formula	space group	system	theory	remark	result	measured
alpha-lithium nitride	-	ε_biax = +2.4% in the (0001) plane, all other strains zero	PBEsol	without LO-TO splitting	highest Γ-point phonon frequency 690 cm⁻¹	-
CClSb	I4mm	at 1.5 GPa	PBEsol+D3(BJ)	doubtful	harmonic average of the effective mass of holes over crystal directions 0.750 m_0	-
KCoAu3C6N6	P312	-	PBEsol	doubtful: the run may have ended in a false, metastable or unconverged electronic or spin state	cell volume per atom 17 Å³ per atom	volume 18.54 Å³/atom (diffraction)
SrCu2O3	Cmmm	uniaxial [001] strain of -1.5%	r2SCAN	-	distance from Cu to its farthest first-shell neighbor 1.968 Å; average lateral strain 0.133 %	-
GaAl4Sb5	I-4m2	-	PBEsol	-	electron effective mass 0.11 m_0	-
elpasolite Cs2KCoF6	-	-	MACE-MPA-0 (machine-learned potential)	-	cell volume per atom 21 Å³ per atom	-
K3In2Br5	I4/mmm	biaxial ε_∥ = -1.2%, (100) plane	PBEsol	doubtful	harmonic average of the effective mass of holes over crystal directions 0.381 m_0	-
FeNi2S4	Fd-3m	fixed FeCr2S4 cell	PBEsol	-	net magnetic moment μ 0.2 μ_B/atom	-
Ag2NiAu9	C2/m	-	mBEEF	doubtful: it includes the strain energy of another functional's geometry	formation energy per atom 0.0 eV atom⁻¹	-
CrFI2	Immm	-	rev-vdW-DF2	-	formation energy per atom -1.3 eV atom⁻¹	-
Tl2NaSmCl6	Fm-3m	-	WC	-	DOS near E_F (about ±0.2 eV) 1.057 states/eV per atom; degree of spin polarisation around E_F 100 %; highest spin magnetic moment among all atomic sites 5.130 Bohr magnetons	-
Zr2TaVGe2	Immm	-	HSE06	-	DOS near E_F (about ±0.2 eV) 0.339 states/eV per atom	-
Ga2Al2PAs3	P3m1	-	GFN1-xTB (tight binding)	-	cell volume per atom 23 Å³ per atom	-
InSnO3	P-31m	-	PBEsol	-	median ħω of optical transitions 5.604 eV	-
InAl5As4P2	P3m1	at 6 GPa	LDA	-	calculated minimum direct energy gap 1.699 eV	-
BaLaFe2O5	P4/mmm	-	HSE06	-	highest spin magnetic moment among all atomic sites 4.009 Bohr magnetons	-
TaZrSTe3	P3m1	-	rev-vdW-DF2	-	DOS near E_F (about ±0.2 eV) 0.657 states/eV per atom; Voigt–Reuss–Hill shear modulus 22.07 GPa; isotropic Young's modulus in the Voigt–Reuss–Hill (VRH) scheme 54.62 GPa; elastic constant C11 94.40 GPa; elastic constant C12 24.17 GPa; elastic constant C13 14.62 GPa	-
Ti2MoWAg6Al6	Fmmm	uniaxial [010] strain of +1.2%	r2SCAN	doubtful: it relaxed to a cell whose proportions differ from the given one's by over 8%	DOS near E_F (about ±0.4 eV) 0.628 states/eV per atom; strain energy per atom -0.223 meV atom⁻¹; uniaxial tensile stress (negative in compression) -0.871 GPa	-
Zr3NbC2N2	R-3m	-	r2SCAN	-	formation energy per atom -1.5 eV atom⁻¹	-
Hf3V2Se9Te	P3m1	-	r2SCAN+rVV10	-	net magnetic moment μ 0.1 μ_B/atom	-
C17H15NO4	P1	ε_biax = +2% in the (001) plane, all other strains zero	rVV10	-	strain energy per atom 0.601 meV atom⁻¹; direction-averaged in-plane stress σ_ip (positive for tension) 0.547 GPa	-
Ti2Pt2In	P4/mbm	-	r2SCAN	-	cell volume per atom 17 Å³ per atom	-
SrBa3Ti4O12	Amm2	-	LDA	doubtful: it includes the strain energy of another functional's geometry	formation energy per atom -3.6 eV atom⁻¹	-
Ti8Fe6IrPt	I4/mmm	-	HISS	-	cell volume per atom 13 Å³ per atom	-
MgCd3SeTe3	Cm	-	HSE06	-	formation energy per atom -0.8 eV atom⁻¹	-
Pb3CdSSe3	P4mm	biaxial ε_∥ = +1%, (001) plane	r2SCAN	-	a 4.311 Å; cell length c 11.98 Å; ρ 7.479 g/cm³; mean nearest-neighbor separation 2.882 Å; minimum first-shell coordination distance d_min of Cd 2.712 Å; distance from Cd to its farthest first-shell neighbor 3.049 Å	-
carbon disulfide (CS2)	Pnma	-	r2SCAN+D3(BJ)	-	cell volume per atom 26 Å³ per atom	-
C12H16Cl4N2O6Pt	P-1	at 4 GPa	r2SCAN+D3(BJ)	-	a 6.679 Å; b lattice parameter 7.868 Å; cell length c 8.296 Å; ρ 2.704 g/cm³; mean nearest-neighbor separation 1.222 Å; minimum first-shell coordination distance d_min of C 1.077 Å	C12H16Cl4N2O6Pt (P-1): a = 6.955, b = 8.519, c = 8.979 Å (173 K, X-ray diffraction, on the paper's own axes)
RbAgSiCl6	P312	-	PBEsol	-	K_0 16 GPa	-
MgGa2GeN4	Pmm2	-	AK13	-	⟨ε_∞⟩ 5.011; orientationally averaged refractive index in the long-wavelength limit 2.238	-
Li3CrO8	I-42m	-	vdW-DF2	-	cell volume per atom 10 Å³ per atom	-
Hf3Zr3Ta2N2	Fmmm	-	r2SCAN	-	calculated bandgap 0.0 eV	-